Calculated properties

LaIr (space group C2/m) / DFT-HSE06 / atomic volume: 31 Å³/atom
InAlSb2 (space group P-4m2), +1% biaxial strain in the (001) plane / PBEsol+SOC / atomic volume: 32 Å³/atom
orthorhombic tridymite (silica) (space group C222₁), -1% biaxial strain in the (100) plane / non-SCC DFTB (tight binding) / atomic volume: 14 Å³/atom [measured: unstrained SiO2 (C2221): volume 15.08 Å³/atom (diffraction)]
AuAgIn (space group F-43m) / DFT-r2SCAN / atomic volume: 22 Å³/atom
ZrPb2 (space group P21/m) / OFR2 / atomic volume: 25 Å³/atom
CsBiIn₂Br₆ (space group R3) / r2SCAN+SOC / atomic volume: 41 Å³/atom
In₃PTe₂ (space group I4/mmm) / DFT-r2SCAN (remark: doubtful: it relaxed to a cell whose proportions differ from the given one's by over 8%) / atomic volume: 28 Å³/atom
ordered Hf₀.₅Ti₀.₅S₂ (space group P3̄m1) / DFT (LDA) / atomic volume: 19 Å³/atom
ScRhAu₂ (space group P4/mmm), -1.5% uniaxial strain along [110] / AM05 / atomic volume: 16 Å³/atom
KMgPCl₆ (space group P312), +1.2% biaxial strain in the (10-10) plane / vdW-DF3-opt1 / atomic volume: 26 Å³/atom
Pb2ZrTiO6 (space group Cm), -1.5% biaxial strain in the (010) plane / HISS / atomic volume: 13 Å³/atom
InAl3PAs3 (space group Pmm2), at 4 GPa / GFN1-xTB (tight binding) / atomic volume: 22 Å³/atom
PtAu₅ (space group C2/m), at 4 GPa / DFT-r2SCAN / atomic volume: 17 Å³/atom
LaHf2Zn (space group P4/mmm) / r2SCAN+D3(BJ)-ATM / atomic volume: 22 Å³/atom
SnGe3Si6 (space group I-4m2), -1% uniaxial strain along [110] / DFT-r2SCAN / atomic volume: 22 Å³/atom
Ga₃AlAs₃Sb (space group R3m) / DFT-r2SCAN / atomic volume: 24 Å³/atom